We ran DFT (r2SCAN) on CoCuO4Sr2 [P42/mcm, tetragonal] and found that its density is 5.48 g/cm³, its energy above competing phases is 100 meV/atom and its cohesive energy is 4.92 eV/atom.

We ran DFT-PBEsol on F4KMn [P-1, triclinic] and found that its volume is 15.2 Å³/atom. In experiments on F4KMn (P21/c), the volume is 14.23 Å³/atom (diffraction).

When Al2CuN4P [I-42m, tetragonal] is calculated with Slack's formula on r2SCAN's elastic constants, the lattice thermal conductivity at 300 K by Slack's formula is 29.7 W/(m K).

We ran DFT (r2SCAN) on H5N [F-43m, cubic] and found that its net moment is 0.00 μB/atom.

We ran DFT (r2SCAN) on MnUN2 [Pmmn] and found that its largest atomic moment is 3.26 μB, its magnetisation is 0.00 T, its size of the spin polarisation at Fermi level is 0.0 % and its lead of parallel spins over the best other order is -447 meV per magnetic atom.

When Li2N2Zr [P-3m1, trigonal] is calculated with r2SCANh, the calculated least direct gap is 3.51 eV and the density is 4.40 g/cm³.

We ran r2SCAN+U on MgMnP2O6 [P312] and found that its largest atomic moment is 4.27 μB, its magnetisation is 0.00 T and its lead of parallel spins over the best other order is -2 meV per magnetic atom.

We ran HSEsol on Ba2HgWO6 [R-3] and found that its energy of formation is -2.29 eV/atom.

We ran r2SCAN+rVV10 on antifluorite K2S and found that its volume is 33.2 Å³/atom. Experimentally, K2S (Fm-3m) has a volume of 33.65 Å³/atom (diffraction).

When AlF6Li2Na [R3, rhombohedral] is calculated with DFT (r2SCAN), the energy of formation is -3.44 eV/atom.

We ran hybrid DFT (HSE06) on Ge2Na6O7 [P-421m, tetragonal] and found that its calculated least direct gap is 4.67 eV.

When Ge3O11Pb5 [P-6, hexagonal] is calculated with hybrid DFT (HSE06), the calculated band gap is 3.39 eV. Experimentally, Ge3O11Pb5 (P3) has a band gap of 3.2 eV (single crystal, approximate).

We ran DFT (r2SCAN) on FeO8RuSr4 [P4/mmm, tetragonal] and found that its density is 5.62 g/cm³, its energy above competing phases is 27 meV/atom, its cohesive energy is 5.36 eV/atom and its states at Fermi level is 0.18 per eV per atom.

When AgLuSe2 [I41md, tetragonal] is calculated with r2SCAN+rVV10, the energy of formation is -1.33 eV/atom.

We ran DFT (r2SCAN) on AlCo7 [P-6m2, hexagonal] and found that its density is 8.34 g/cm³, its energy above competing phases is 99 meV/atom, its cohesive energy is 4.62 eV/atom and its states at Fermi level is 0.78 per eV per atom.

We ran DFT (r2SCAN) on AuLa2N [P63/mmc, hexagonal] and found that its calculated band gap is 0.00 eV.

We ran r2SCAN+D3 on AgCu2TaTe4 [P-42m, tetragonal] and found that its net moment is 0.00 μB/atom.

We ran r2SCAN+U on Na2O6OsV [C2/m, monoclinic] and found that its energy of formation is -1.91 eV/atom.

We ran r2SCAN+U on CrO4Sm [I41/amd, tetragonal] (remark: 4f moments left out) and found that its largest atomic moment is 0.79 μB, its magnetisation is 0.14 T and its lead of parallel spins over the best other order is 4 meV per magnetic atom.

When KNbO8V2 [Pmn21, orthorhombic] (spin polarisation off) is calculated with r2SCAN+rVV10, the volume is 13.8 Å³/atom.

When Y3ScO6 [P21/m] is calculated with DFT (r2SCAN), the calculated band gap is 3.66 eV.

We ran a study of an altermagnet's splitting in HSE06 (with r2SCAN+rVV10's k-mesh correction) on HKMnS [Cc, monoclinic] and found that its mean altermagnetic splitting in HSE06 is 0.066 eV.

When PbTiO3 [P4mm] is calculated with vdW-DF-cx, the energy of formation is -2.44 eV/atom. Measurements on it find a formation enthalpy of -286.5 kcal/mol (distorted CaTiO3 type, 298 K).

We ran hybrid DFT (HSE06) on AlBO8Rb2Ti2 [P3, trigonal] and found that its calculated band gap is 6.00 eV.

We ran r2SCAN+U on Cs2MnO4Rb [P21/m, monoclinic] and found that its calculated least direct gap is 2.41 eV.

When AlLi2MoO4 [P4122, tetragonal] is calculated with r2SCAN+U, the density is 4.54 g/cm³ and the energy above competing phases is 20 meV/atom.

When BCoMg [P4/nmm, tetragonal] is calculated with r2SCAN+rVV10, the net moment is 0.00 μB/atom.

When SrLuMn4P4 [P4/mmm] is calculated with DFT (r2SCAN), the density is 5.85 g/cm³, the energy above competing phases is 116 meV/atom, the cohesive energy is 4.16 eV/atom and the states at Fermi level is 0.39 per eV per atom.

When F5NRb3V [I4/m, tetragonal] is calculated with the learned potential PET-OMATPES (at r2SCAN+U's structures), the height by a learned potential above the mixture, or above the other try is 83 meV per atom and the pressure by a learned potential at DFT's cell is -0.8 GPa.

We ran hybrid DFT (HSE06) on F4Nb [I4/mmm, tetragonal] and found that its band gap by HSE06 is 2.57 eV.

We ran DFT (r2SCAN) on LiPt [P-6m2, hexagonal] and found that its bulk modulus is 126 GPa.

We ran DFT (r2SCAN) on CuPdPt2 [P4/mmm, tetragonal] and found that its energy of formation is -0.11 eV/atom.